First-principles data

At the DFT (LDA) level, rutile-type SiO$_{2}$ shows a calculated smallest direct gap of 5.808 eV. As measured, it has an optical gap of 8.75 eV (single crystal, 290 K, optical absorption threshold). At the DFT (LDA) level, wurtzite AlN (No. 186) (under biaxial strain of +1.2% in the (0001) plane) shows a calculated smallest direct gap of 3.872 eV. When unstrained AlN (adamantine, P63mc) is measured, the band gap is 6.2 eV (300 K).